First-principles data

crystal; symmetry; functional; result; lab value
BaAg2ZnGa; Imm2; r²SCAN; "interband contribution to ε_2 at 3 eV 4.8; interband contribution to ε_2 at 5 eV 4.7"; -
ScPd2Pt; P4/mmm, #123; r²SCAN; "shear modulus 75.0 GPa; modulus of elasticity in tension 197 GPa; Poisson's ratio (μ) 0.32; D_calc 12 g/cm³; bulk modulus of elasticity 178 GPa; universal elastic anisotropy index 0.58"; -
Pt(NH3)2(OH)2Cl2; P21/m, #11; r²SCAN; electronic band gap at the r2SCAN level without SOC 2.82 eV; -
ScPt2Al; Fm-3m, #225; r²SCAN; "density of states at the Fermi level with spin-orbit coupling 0.42 per eV per atom; E_coh (SOC) 5.62 eV per atom"; -
CaRh2Sb2; C2/m, #12; r²SCAN; "real part of the dielectric function at 633 nm 1.9; imaginary part of the dielectric function at 633 nm 17"; -
Mg6Al7; R-3m; r²SCAN; maximum ρλ over the transport axes 15.0 ×10⁻¹⁶ Ω m²; -
KLiSeCl6; P312; r²SCAN+rVV10; "ab-plane effective electron mass 3.7 m0; m_e*[001] 1.7 m0"; -
CaGaAl2; Pnma, #62; r²SCAN; "Ca 3d contribution to N(E_F) in states per eV per Ca atom 0.23; Ga 4s contribution to N(E_F) in states per eV per Ga atom 0.019; Ga 4p contribution to N(E_F) in states per eV per Ga atom 0.34; Al 3p contribution to N(E_F) in states per eV per Al atom 0.22"; -
Sc(NO3)3·5H2O; P-1, #2; r²SCAN+rVV10; cell volume per atom 10 A^3/atom; volume = 10.17 Å³/atom (173 K, diffraction)
Tl2CuPaSe4; P2/m; r²SCAN+SOC; r2SCAN E_g w/ SOC 0.00 eV; -
MnH2P3O10·2H2O; P2/c, #13; r²SCAN+U+rVV10; "mean Bader basin volume V_Bader of Mn 7.5 Å^3; mean Bader basin volume V_Bader of H 1.7 Å^3; mean Bader basin volume V_Bader of P 2.8 Å^3; mean Bader basin volume V_Bader of O 16.8 Å^3"; -
CsRbAu2Se2; Amm2; r²SCAN+rVV10; "electron occupation of the 4p subshell per selenium atom 4.9; centre of gravity of the occupied Se 4p states with respect to the top of the valence band -2.41 eV"; -
La2MgSnC; P4/mmm, #123; r²SCAN; "minimum Mg–C interatomic distance 2.24 Å; minimum La–C interatomic distance 2.65 Å; minimum La–Sn interatomic distance 3.47 Å"; -
CsLiCl2; P4/nmm, #129; r²SCAN+rVV10; "mean Bader effective charge Q_B of Cs 0.85 e; mean Bader effective charge Q_B of Li 0.91 e; mean Bader effective charge Q_B of Cl -0.88 e"; -
NbNi3Pt4; I4/mmm; r²SCAN; maximum ρλ over the transport axes 23.1 ×10⁻¹⁶ Ω m²; -
Sr3NiInO6; C2/c; r²SCAN+U; "m_e* along b 2.8 m0; effective electron mass in the a direction 2.9 m0"; -